When Li2EuGeSeS3 (space group Cm) is calculated with r2SCAN, the largest local spin moment inside an integration sphere is 6.88 μ_B.

We ran r2SCAN on Ca2Mn2C2N (space group C2/m) and found that its largest local spin moment inside an integration sphere is 1.79 μ_B.

We ran r2SCAN on MnAu5Zn (space group P4/mmm) and found that its largest local spin moment inside an integration sphere is 4.40 μ_B.

When Y4MnSe7 (space group Cm) is calculated with r²SCAN+rVV10, the largest local spin moment inside an integration sphere is 4.39 μ_B.

When LiTlMnBr6 (space group P312) is calculated with r²SCAN+U+rVV10, the largest local spin moment inside an integration sphere is 4.51 μ_B.

When RaFeN3 (space group Cmcm) is calculated with r2SCAN, the largest local spin moment inside an integration sphere is 2.51 μ_B.

We ran r2SCAN on Ni3SiS4 (space group C2) and found that its largest local spin moment inside an integration sphere is 0.99 μ_B.

When BaCo10As6 (space group Pnma) is calculated with r2SCAN, the largest local spin moment inside an integration sphere is 1.65 μ_B, the mean spin-splitting energy over the uppermost 1 eV of the occupied bands is 0.009 eV, the average spin splitting within 1 eV above the conduction band minimum is 0.010 eV and the energy change from the most favourable altermagnetic order to the most favourable competing order is 3.4 meV per magnetic atom.

When NbFePt14 (space group P4/mmm) is calculated with r2SCAN, the largest local spin moment inside an integration sphere is 3.60 μ_B.

We ran r²SCAN+U on Rb2CeCoO4 (space group I-4) and found that its largest local spin moment inside an integration sphere is 2.48 μ_B.

We ran r2SCAN on LiGd4AuO8 (space group Cmmm) and found that its largest local spin moment inside an integration sphere is 6.86 μ_B.

We ran r²SCAN+U on VW4O12 (space group Fmmm) and found that its largest local spin moment inside an integration sphere is 1.83 μ_B.

When MnNbMoO6 (space group P42nm) is calculated with r²SCAN+U, the largest local spin moment inside an integration sphere is 4.06 μ_B and the energy change from the most favourable altermagnetic order to the most favourable competing order is -19 meV per magnetic atom.

When Co2O(AsO4) (space group Pnnm) is calculated with r²SCAN+U, the largest local spin moment inside an integration sphere is 2.38 μ_B, the mean spin-splitting energy over the uppermost 1 eV of the occupied bands is 0.017 eV, the average spin splitting within 1 eV above the conduction band minimum is 0.009 eV and the energy change from the most favourable altermagnetic order to the most favourable competing order is 1.0 meV per magnetic atom.

We ran r²SCAN+U on Ni(VO)2(PO4)2 (space group P21/c) and found that its largest local spin moment inside an integration sphere is 1.70 μ_B and its energy change from the most favourable altermagnetic order to the most favourable competing order is -2.9 meV per magnetic atom.

We ran r2SCAN on NpNiSn (space group Pnma) and found that its largest local spin moment inside an integration sphere is 3.65 μ_B, its mean spin-splitting energy over the uppermost 1 eV of the occupied bands is 0.029 eV, its average spin splitting within 1 eV above the conduction band minimum is 0.046 eV, its max. current spin polarization P_max is 13 % and its energy change from the most favourable altermagnetic order to the most favourable competing order is -1.7 meV per magnetic atom.

When RbIrCl6 (space group R-3m) is calculated with r²SCAN+rVV10, the largest local spin moment inside an integration sphere is 0.83 μ_B.

In experiments on Pb4Fe3O8Br (P4/mmm), the ordered moment is 4.01 μB (for Fe, 10 K, neutron powder diffraction). When hematophanite-type Pb4Fe3O8Br is calculated with r²SCAN+U, the largest local spin moment inside an integration sphere is 3.88 μ_B.

When Li2CrOsO6 (space group P21/c) is calculated with r2SCAN, the largest local spin moment inside an integration sphere is 2.03 μ_B, the mean spin-splitting energy over the uppermost 1 eV of the occupied bands is 0.038 eV, the average spin splitting within 1 eV above the conduction band minimum is 0.043 eV, the max. current spin polarization P_max is 18 % and the energy change from the most favourable altermagnetic order to the most favourable competing order is 4.9 meV per magnetic atom.

We ran r2SCAN on SrY2IrO6 (space group P21/c) and found that its largest local spin moment inside an integration sphere is 0.48 μ_B and its energy change from the most favourable altermagnetic order to the most favourable competing order is -7.1 meV per magnetic atom.

We ran r²SCAN+U on AgVO(AsO4) (space group P21/c) and found that its largest local spin moment inside an integration sphere is 0.76 μ_B and its energy change from the most favourable altermagnetic order to the most favourable competing order is -3.3 meV per magnetic atom.

We ran r2SCAN on CaMnSe2 (space group R-3m) and found that its largest local spin moment inside an integration sphere is 4.49 μ_B.

When RbLuMnSe3 (space group Cmcm) is calculated with r²SCAN+rVV10, the largest local spin moment inside an integration sphere is 4.10 μ_B.

When Ti8Nb2Ir (space group C2/m) is calculated with r2SCAN, the largest local spin moment inside an integration sphere is 0.66 μ_B.